KNdTe2 (R-3m) by r2SCAN -> volume 38 A^3/atom; vs measured: volume 36.97 Å³/atom (diffraction)
LuBiO2 (R-3m) by r2SCAN -> volume 18 A^3/atom
TaCoGe (Pnma) by r2SCAN -> volume 14 A^3/atom
Pb2Ta2O7 (lead pyrotantalate) (C2/c) by r2SCAN+rVV10 -> volume 14 A^3/atom
TiIr5Ga2 (I4/mmm) by r2SCAN -> volume 14 A^3/atom
MnFe3N4 (P4mm) by r2SCAN -> volume 9 A^3/atom
NaNd2FeO6 (Cm) by r2SCAN+U -> volume 15 A^3/atom
BaCo2Si2 (P21/c) by r2SCAN -> volume 18 A^3/atom
NaYZn(SO4)3 (R3c) by r2SCAN -> volume 14 A^3/atom
CsTi4O8 (C2/m) by r2SCAN -> volume 15 A^3/atom
CuBS2 (P21/c) by r2SCAN+rVV10 -> volume 17 A^3/atom
Cu2Mn4TeSe6S (R-3m) by r2SCAN -> volume 21 A^3/atom
Cs2O (cesium monoxide) (Pnma) by r2SCAN+rVV10 -> volume 32 A^3/atom; vs measured: Cs2O (R-3m): volume 33.10 Å³/atom (diffraction)
Cs2Pt(TeO3)Cl2 (P-1) by r2SCAN+rVV10 -> volume 25 A^3/atom
Ni4InSn3 (Pmmn) by r2SCAN -> volume 17 A^3/atom
Co2NiSi6 (P-3m1) by r2SCAN -> volume 13 A^3/atom
SiTeS (P21/c) by r2SCAN+D4 -> volume 30 A^3/atom
K2CaSnO4 (Pbcm) by r2SCAN+rVV10 -> volume 15 A^3/atom
Th2MoO5 (I4/m) by r2SCAN -> volume 14 A^3/atom
Ce2ZrO6 (C2/c) by r2SCAN -> volume 13 A^3/atom
Cr8PaTiSn7As7O48 (C2) by r2SCAN+U -> volume 11 A^3/atom
Zr2ZnSi2 (Pmmn) by r2SCAN -> volume 18 A^3/atom
Cu2BeHfTe4 (I-4), no spin by HSE06 -> volume 27 A^3/atom
BaYCuTe3 (Cmcm) by r2SCAN -> volume 32 A^3/atom; vs measured: volume 30.44 Å³/atom (diffraction)
CuGa3O6 (Cm) by r2SCAN+U -> volume 10 A^3/atom
HgInGaSe2S2 (C2) by r2SCAN -> volume 26 A^3/atom
Ti3S (Cmcm) by r2SCAN -> volume 15 A^3/atom
Ti6Au3Tl (P-6m2) by r2SCAN+rVV10 -> volume 18 A^3/atom
Al3SbTe3 (Pmm2) by r2SCAN+D4 -> volume 31 A^3/atom
Ge23N32Te (R-3m) by r2SCANh -> volume 10 A^3/atom
SrCaMn2O6 (Pmn21) by HSE06 -> volume 11 A^3/atom
BaSr3Te2Se2 (R-3m) by r2SCAN -> volume 36 A^3/atom